DFT results

hexagonal Pt2B in P63/mmc, hexagonal by DFT-HSE06 → density of states within about 0.2 eV of the Fermi energy 0.480 states/eV per atom
orthorhombic ZnCuLa2 in Pmm2, orthorhombic by DFT-PBEsol → density of states within about 0.2 eV of the Fermi energy 0.761 states/eV per atom, average Fermi velocity 3.674 10⁵ m/s, shear modulus (VRH average) 23.54 GPa, isotropic Young's modulus in the Voigt–Reuss–Hill (VRH) scheme 60.76 GPa, orientationally averaged unscreened plasma frequency 3.962 eV, (ρλ)_avg over directions 14.87 10⁻¹⁶ Ω m²
tetragonal Ru2YP2 in I4/mmm, tetragonal, +1.12% shear strain between [100] and [001] by r²SCAN+SOC → density of states within about 0.2 eV of the Fermi energy 0.358 states/eV per atom
orthorhombic NbTaC in Fmmm, orthorhombic by WC → volume 12.8 Å³ per atom
Mg4IrPdIn2 in P-6m2 by DFT-r2SCAN → volume 19.5 Å³ per atom
Cu3AsS4 in P-43m, +2% uniaxial strain along [110], other dimensions held by DFT-PBEsol → lowest Γ-point phonon frequency excluding acoustic modes (imaginary reported as negative) 80.96 cm-1
tetragonal Ru2GeZn in P4/mmm, tetragonal by SCAN+rVV10 → calculated band gap 0.00 eV
CaSnO3 in Cmcm, +2% uniaxial strain along [100], other dimensions held by r²SCAN0 → calculated direct band gap 5.227 eV
cubic Zn3CdO4 in P-43m, cubic by rSCAN → calculated direct band gap 0.731 eV [experimental value: Zn3CdO4 (alloy, P63mc): band gap = 2.46 eV (film, near-band-edge luminescence)]
rhombohedral Al4Ba3O9 in R-3m, rhombohedral by MACE-MPA-0+D3(BJ) (machine-learned potential) → E_form -3.00 eV per atom
trigonal Fr3HCl2 in P-3m1, trigonal by DFT-r2SCAN → static dielectric constant κ 6.9
Mg2Pd3Ga in P-3m1 by DFT-r2SCAN → volume 15.1 Å³ per atom
orthorhombic CdMg6O7 in Immm, orthorhombic by PET-OMAD-S (machine-learned potential) → lowest Γ-point phonon frequency excluding acoustic modes (imaginary reported as negative) 81.29 cm-1, average κ_L at 300 K 9.279 W/m·K, isotopically pure lattice thermal conductivity κ_pure at 300 K, averaged over x, y and z 9.544 W/m·K
cubic AlCu2 in Fm-3m, cubic by rSCAN → density of states within about 0.2 eV of the Fermi energy 0.377 states/eV per atom, average Fermi velocity 11.41 10⁵ m/s
Ir3Cu in P4/mmm by DFT-r2SCAN → phonon resistivity ρ_ph perpendicular to c at T = 300 K 6.006 μΩ cm, e-ph resistivity at 300 K (I ∥ c) 6.589 μΩ cm, electron-phonon coupling parameter 0.247, electronic mean free path at T = 300 K 11.26 nm
HfZrInAl in P4mm by DFT-PBEsol (remark: without LO-TO splitting) → highest Γ-point phonon frequency 306 cm-1
orthorhombic AgNb5 in Cmmm, orthorhombic, +1.5% uniaxial strain along [100] by DFT-PBEsol (remark: without LO-TO splitting) → highest Γ-point phonon frequency 228 cm-1
hexagonal LuHBr2 in P63/mmc, hexagonal by PET-OMAD-S+D3(BJ) (machine-learned potential) → bulk modulus 36 GPa
orthorhombic TaCs3S2Se2 in Fmm2, orthorhombic by DFT-PBEsol → electron effective mass m* 0.94 m0
rhombohedral BiAuS2 in R-3m, rhombohedral, -1.5% biaxial strain in the (0001) plane by WC (remark: without LO-TO splitting) → highest Γ-point phonon frequency 392 cm-1
tetragonal LiNaK2S2 in P-4m2, tetragonal by DFT-HSE06 → calculated direct band gap 3.972 eV
Al3BP4 in Amm2 by DFT-r2SCAN → volume 18.3 Å³ per atom
monoclinic KCsO2 in C2/c, monoclinic by SCAN → harmonic mean of the directional hole effective masses 3.505 m0
trigonal Zn3MgSe2Te2 in P3m1, trigonal, at 2 GPa by DFT-HSE06 → volumetric strain -3.693 %
SrMgCu2Hg2 in P-3m1 by PET-OMAD-S (machine-learned potential) → shear modulus (VRH average) 21.77 GPa, isotropic Young's modulus in the Voigt–Reuss–Hill (VRH) scheme 57.89 GPa, elastic tensor component C11 107.0 GPa, elastic tensor component C12 63.93 GPa, elastic tensor component C13 30.72 GPa, elastic tensor component C33 70.16 GPa
trigonal Ti2HfTe6 in P-31m, trigonal, -3% biaxial strain in the (0001) plane, other dimensions held by rVV10 (remark: doubtful: two programs disagree under rVV10) → energy difference ΔE with respect to the unstrained lattice 16.60 meV atom⁻¹
monoclinic TiSi3O8 in P2/m, monoclinic by PET-OMAD-S (machine-learned potential) → volume 8.5 Å³ per atom
CuAgB2S4 in I-4 by DFT-r2SCAN → harmonic mean of the directional hole effective masses 0.853 m0, maximum zone-centre vibrational frequency of the computational cell 646.0 cm-1, alloy formation enthalpy from the I-42d parent compounds CuBS2 and AgBS2 35.03 meV atom⁻¹
NbPtSi in P63mc by r²SCAN+rVV10 → density of states within about 0.2 eV of the Fermi energy 0.645 states/eV per atom
tetragonal AlAg2BO4 in I-4, tetragonal by DFT-PBEsol → electron effective mass m* 0.37 m0
tetragonal Ga2ScLa in P4/mmm, tetragonal, +1% uniaxial strain along [001], other dimensions held by optB88-vdW → density of states within about 0.2 eV of the Fermi energy 0.631 states/eV per atom, average Fermi velocity 3.648 10⁵ m/s, energy difference ΔE with respect to the unstrained lattice 0.798 meV atom⁻¹, uniaxial tensile stress (negative in compression) 1.066 GPa
monoclinic TaAsO in P21/c, monoclinic by DFT-HSE06 → E_form -1.31 eV per atom